Computed values

compound  space group  system  functional  remark  result  expt.
CsSrI3  Pm-3m  -  HSE06  -  calculated direct band gap 4.91 eV  -
SnHf$_2$C MAX phase  -  -  r2SCAN  -  volumetric mass density 11.70 g/cm³; cohesion energy 6.77 eV per atom; Fermi-level density of states 0.338 per eV per atom  density = 11.8 g/cm³ (theoretical density from lattice parameters)
GaPtCa$_2$C$_6$  P-6m2, #187  -  a learned potential, which relaxed it where DFT didn't  -  MLIP equilibrium volume V$_0$ 13.61 Å3/atom; formation energy after relaxation with a machine-learned potential only -0.342 eV per atom; energy above hull after MLIP-only relaxation -16 meV/atom  -
SiHMe(NMe2)2, 100 °C  -  -  Ours   (PBE-D3)  -  reaction energy on oxide -0.68 eV; common logarithm of the covered fraction of the less reactive surface -7.83  -
Th$_{16}$As$_2$O$_{29}$  I-42m, #121  -  r2SCAN  -  net spin moment 0.0 μB per atom  -
n-type H–Ge$_2$–CH3 with a 2D carrier density of 7.5×10¹² cm⁻² under a tensile strain of 2.2%  -  -  Quantum ESPRESSO (PBE, charged gate)  -  bandgap Stark shift -29 meV; applied gate voltage 1.12 V; capacitance-equivalent oxide thickness 2.19 nm  -
Sn$_2$PbO$_6$  P-31m, #162  -  HSE06  -  calculated energy gap 1.3 eV  -
NaZn(CO$_3$)(OH)  Pc, #7  -  PET-MAD corrected by r²SCAN, by classical dynamics  an upper limit  log₁₀ D$_{tr}$ of Na (or upper bound) at 600 K for a vacancy fraction of 2% on its sublattice (classical MD, DFT-corrected potential) -7.31 cm²/s; log₁₀ σ_Na (ionic, 600 K, 2% of Na sites vacant, value or upper limit) -2.77 log₁₀ of S/cm  -
Ca3SiO  Pm-3m  -  r2SCAN  -  enthalpy of formation -1.6 eV per atom  -
Al$_2$YGe$_2$  P-3m1, #164  interstitial hydrogen atom  r2SCAN  -  binding energy E$_b$ of one inserted H atom -0.30 eV; volume change on inserting one H atom 3.8 Å3; H-induced change in net cell magnetic moment (one atom added) 0.00 μ_B  -
rock-salt ZrSe  Fm-3m  -  r2SCAN  -  volumetric mass density 6.89 g/cm³; energy relative to competing phases 388 meV/atom; cohesion energy 5.27 eV per atom; Fermi-level density of states 0.77 per eV per atom  -
PbCa$_3$S$_4$  Pmmm, #47  -  r2SCAN  -  volumetric mass density 3.92 g/cm³; energy relative to competing phases 18 meV/atom  -
In$_2$Au  Fm-3m, #225  -  PBE  -  atomic volume 25 Å3/atom  volume = 22.91 Å³/atom (diffraction)
TaRhBa$_2$O$_6$  P4/mmm, #123  -  r2SCAN  -  atomic volume 13 Å3/atom  -
corundum-type Tm$_2$S$_3$  -  -  r2SCAN  -  atomic volume 24 Å3/atom  volume = 24.11 Å³/atom (diffraction)
ordered Ba$_{0.5}$Sr$_{0.5}$Pt  Pmmn, #59  (001) slab  r²SCAN+rVV10  -  workfunction 2.0 eV  -
Re$_3$W$_3$Hf$_2$Y  P-3m1, #164  (0001) slab  r2SCAN  -  surface energy per unit area 2.3 J/m^2  -
AcS  P-6m2, #187  (10-10) slab  r²SCAN+rVV10  -  surface energy per unit area 0.8 J/m^2  -
GaN, doped with 10^17 cm⁻³ Mg, grown at 1150 °C with anion share 0.8  -  -  VASP (PBEsol)  -  acceptor ionization energy E$_A$ 0.218 eV  -
Th$_3$Ni$_2$N$_5$  Immm, #71  -  r2SCAN  -  enthalpy of formation -1.3 eV per atom  -
HF + O=C(O)C$_1$CC$_1$ (160 °C, 3000 Pa)  -  -  B3LYP-D3(BJ) saddle energies with OrbMol vibrations in Eyring rates  the pressure is the additive's, beside 1,000 Pa of HF  fractional contribution of the additive to the nitride etch rate 0.83; log10 of the nitride etch rate in nm/min -2.27; log10 of the nitride selectivity 4.35  -
TiNF  R-3m, #166  (0001) slab  r²SCAN+rVV10  -  semilocal ionization energy 7.41 eV; semilocal EA 5.59 eV  -
Zn$_2$PdHf$_2$  I4/mmm, #139  -  PBEsol  -  volumetric mass density 11.89 g/cm³; Fermi-level density of states 0.80 per eV per atom  -
CsCl-type PbLi  -  -  r2SCAN  -  enthalpy of formation -0.3 eV per atom  formation enthalpy = -61.2 kJ/mol, or -0.317 eV/atom (β-brass type, 298 K)
Cu3FeSe4  P-43m  -  r2SCAN  -  net spin moment 0.4 μB per atom  -
SiO2: α-quartz with 1 N and 2 Si added, and 1 O removed, in charge state −1, structure ecdb0e  -  -  Ours   (PBEsol)  -  relative energy (starting structure = 0) -6.05 eV  -
ThTc  Cmcm  -  PBE  -  net spin moment 0.0 μB per atom  -
Sn$_{13}$Zr$_5$O$_{36}$  P-1, #2  -  HSE06  -  calculated energy gap 4.2 eV  -
BiScEu  I4/mmm, #139  -  r²SCAN+rVV10  -  enthalpy of formation -0.9 eV per atom  -
L12 Pt$_3$Sc  -  (111) slab  PBE  -  surface energy per unit area 1.8 J/m^2  -
LaCaS$_2$F  P4/nmm, #129  -  r2SCAN  -  volumetric mass density 4.17 g/cm³; energy relative to competing phases 39 meV/atom; cohesion energy 5.58 eV per atom  -
HfO2: polar orthorhombic HfO2 with 1 C and 1 La added, and 1 Hf and 2 O removed, in charge state +1, structure 931e11  -  -  Ours   (PBEsol)  -  relative energy (starting structure = 0) -0.08 eV  -